Calculated properties

PBEsol predicts that indium(III) antimonide [Immm, #71] has a lattice constant a of 3.180 Å, a lattice constant b of 5.581 Å, a lattice constant c of 6.012 Å, a density of 7.364 g/cm³ and a mean distance to the nearest neighbour of 3.006 Å. When it is measured, a = 3.18 Å (synchrotron X-ray diffraction, on the paper's own axes). When InSb (zincblende, F-43m) is measured, the density is 5780 kg/m³, or 5.78 g/cm³ (298 K).

rVV10 predicts that Sn3CuO4 [P4mm, #99] has a formation energy of -1.20 eV per atom.

rev-vdW-DF2 predicts that 1T-PtSe2 [P-3m1] (+1.5% biaxial strain in the (0001) plane) has a density of states within about 0.2 eV of the Fermi level of 0.254 states/eV per atom, a mean Fermi velocity of 4.544 10⁵ m/s, an energy relative to the unstrained cell of 5.002 meV/atom and a mean in-plane stress, positive in tension of 2.599 GPa.

GLLB-SC predicts that CuP2 [P21/c] (+0.75% shear strain between [010] and [001]) has a calculated smallest direct gap of 1.554 eV.

PBEsol predicts that rhombohedral rubidium germanium iodide ((10-10) in-plane biaxial strain of +1.5%) has a volume of 40.1 Å³ per atom. Experiment gives unstrained RbGeI3 (Pm-3m) a volume of 43.07 Å³/atom (diffraction).

PBEsol gives GeSi3O8 [P-4, #81] a volume of 15.2 Å³ per atom.

WC gives luzonite-type AlGa3As4 (remark: without LO-TO splitting) a highest zone-center phonon frequency of 354 cm⁻¹.

RPBE predicts that MgZnF4 [Cmmm, #65] has a lowest optical phonon at the zone centre (negative if imaginary) of 70.50 cm⁻¹.

PBEsol predicts that AlYO3 [P3m1, #156] has a static dielectric constant of 13.4. Experimentally, AlYO3 (phase not stated) has a static permittivity of 16 (77 K, at 10 GHz).

LDA gives Nb2WMoS8 [P3m1, #156] ((0001) in-plane biaxial strain of +3%) (remark: doubtful) a density of states within about 0.4 eV of the Fermi level of 0.372 states/eV per atom.

PBE+D3(BJ) predicts that VAsBr [P3m1, #156] (+1% uniaxial strain parallel to [1-100]) has a volume of 19.5 Å³ per atom.

PBE predicts that GeSi3C6 [Cm, #8] ((001) in-plane biaxial strain of +2%) has a volume of 10.2 Å³ per atom.

LDA (VWN) gives a sheet of TiVO4 a net magnetic moment of 0.17 μB per atom.

rSCAN predicts that LaAg3Si2 [P6/mmm, #191] has a calculated band gap of 0.00 eV.

r2SCAN gives In2GaAl2P5 [R3m] (+2.4% uniaxial strain along [1-100]) a volume of 22.8 Å³ per atom.

HSE06 predicts that lithium fluoride has a calculated band gap of 12.18 eV. As measured, it has a band gap of 13.7 eV (single crystal, optical absorption).

vdW-DF-cx predicts that MgZnO2 [P3m1, #156] has a volume of 12.2 Å³ per atom.

rev-vdW-DF2 gives PdSe2 [Pa-3] (-2.4% uniaxial strain along [001]) a density of states within about 0.4 eV of the Fermi level of 0.559 states/eV per atom, an energy relative to the unstrained cell of 1.880 meV/atom and a uniaxial stress, positive in tension of -1.443 GPa.

HSE06@PBE predicts that SnGe2STe2 [Cm, #8] (+1% uniaxial strain parallel to [010]) has a calculated band gap of 0.86 eV.

PBEsol predicts that barium monosilicide [Cmcm, #63] (under 1 GPa pressure) has a lowest optical phonon at the zone centre (negative if imaginary) of 75.98 cm⁻¹.

rev-vdW-DF2 predicts that AuAlS2 [P4/mmm, #123] ((010) in-plane biaxial strain of -0.5%) has a density of states within about 0.4 eV of the Fermi level of 0.321 states/eV per atom, an energy relative to the unstrained cell of 0.507 meV/atom and a mean in-plane stress, positive in tension of -0.774 GPa.

PBEsol predicts that SnSi7C8 [R3m, #160] (+4.5% [11-20]/[1-100] shear strain) has an energy relative to the unstrained cell of 12.20 meV/atom and a shear stress of 7.844 GPa.

rigid-ion Morse (force field) predicts that orthorhombic gadolinium scandate ((001) in-plane biaxial strain of -1.5%) has a volume of 12.5 Å³ per atom. As measured, unstrained GdScO3 (Pnma) has a volume of 12.47 Å³/atom (diffraction).

LDA gives ZrMoCN [P3m1, #156] (+3.38% [11-20]/[1-100] shear strain) a density of states within about 0.2 eV of the Fermi level of 0.736 states/eV per atom and a mean Fermi velocity of 3.050 10⁵ m/s.

r2SCAN predicts that Cd3Al2Si3C2 [P-6m2, #187] (under 3 GPa pressure) has a calculated band gap of 0.00 eV.

PBE predicts that TiSnS4 [C2/m] (remark: doubtful) has a density of states within about 0.2 eV of the Fermi level of 0.167 states/eV per atom.

rSCAN predicts that SrYPt4C4 [F222, #22] has a density of states within about 0.2 eV of the Fermi level of 0.423 states/eV per atom.

r2SCAN gives ZrTiSe4 [P-4m2] a calculated band gap of 0.29 eV.

r2SCAN gives ilmenite AgSbO3 [R-3] a volume of 13.8 Å³ per atom. In the lab, AgSbO3 (Fd-3m) shows a volume of 13.44 Å³/atom (298 K, diffraction).

PBE predicts that TaNbP4 [Cm] (-0.75% uniaxial strain along [100]) has a volume of 16.0 Å³ per atom.

PW91 gives InGaAlSb3 [Imm2, #44] a calculated band gap of 0.00 eV.

PBEsol gives SiPb [I-4m2, #119] a volume of 23.4 Å³ per atom.